TaNbO5 (Pm) (-1% biaxial strain in the (001) plane) was studied in r²SCAN (remark: doubtful), where its mean electron mass equals 0.76 m_e.
Within MACE-MPA-0 (machine-learned potential), Mo1 N2 Ti1 (P4/mmm, tetragonal) is found to have a bulk modulus of 280 GPa.
Within AM05, Au1 In1 S3 (Cc, monoclinic) (+1.5% biaxial strain in the (001) plane, other dimensions held) is found to have a mean electron mass of 0.77 m_e.
Within PBEsol, VTaNb2N4 (P4/mmm) is found to have a density of 9.740 g/cm³, a mean distance to the nearest neighbour of 2.105 Å, a lattice constant a of 3.063 Å, a lattice constant c of 8.609 Å and a mean distance from the V site to its 6 nearest neighbours of 2.144 Å.
Within LAK, WVSe4 (P-6m2) is found to have a density of states within about 0.2 eV of the Fermi level of 0.090 states/eV per atom, a spin polarisation near the Fermi level of -43.43 % and a largest spin moment on one atom of 1.105 μB.
Measurements on Ba1 H2 (Pnma) find a = 6.81, b = 4.168, c = 7.87 Å (powder X-ray diffraction, on the paper's own axes). Measurements on unstrained Ba1 H2 (Pnma) find a density of 4.16 g/cm³. Within PBEsol, Ba1 H2 (Pnma, orthorhombic) (+1.2% uniaxial strain along [100]) is found to have a lattice constant a of 6.712 Å, a lattice constant b of 4.097 Å, a lattice constant c of 7.687 Å, a density of 4.379 g/cm³, a mean distance to the nearest neighbour of 2.627 Å and a shortest distance from Ba to its first shell of neighbours of 2.552 Å.
Hf1 N1 Ti1 (Cmmm, orthorhombic) (-1.5% biaxial strain in the (001) plane) was studied in PBEsol, where its longest distance from Hf to its first shell of neighbours equals 2.200 Å and its strain normal to the (001) plane equals 0.808 %.
In1 N3 Sc1 Y1 (Cmcm, orthorhombic) was studied in SevenNet-0+D3(BJ) (machine-learned potential), where its bulk modulus equals 180 GPa.
Within MACE-MPA-0 (machine-learned potential), HfVAlC (P-6m2) (P3m1 order with 0% unlike pairs) is found to have a bulk modulus of 159 GPa.
When unstrained La2O3 (Ia-3) is measured, the volume is 18.62 Å³/atom (diffraction). Within PBE, hexagonal La2O3 (P-3m1, trigonal) (+1% uniaxial strain along [1-100]) is found to have a volume of 16.7 Å³/atom.
Li2BiNbO6 (R-3) was studied in PBEsol (remark: doubtful), where its hole mass (harmonic mean over directions) equals 2.083 m_e.
Al1 Bi1 O6 Sc2 (P-6m2, hexagonal) was studied in PBEsol, where its mean electron mass equals 0.68 m_e.
Within GLLB-SC, H2 O3 Se1 (P1, triclinic) (at 6 GPa) is found to have a hole mass (harmonic mean over directions) of 2.064 m_e.
Within PBEsol, K2S3 (Cmc21) is found to have a hole mass (harmonic mean over directions) of 2.137 m_e.
Within rigid-ion Morse (force field), O6 Si2 Ti1 (C222, orthorhombic) (at 4 GPa) is found to have a lowest optical phonon at the zone centre (negative if imaginary) of -109.2 cm⁻¹.
Within PET-OMat-S (machine-learned potential), a two-dimensional (2D) nanosheet of Ge1 S1 (+0.5% biaxial strain in its plane) (remark: without LO-TO splitting) is found to have a top optical phonon of 330 cm-1.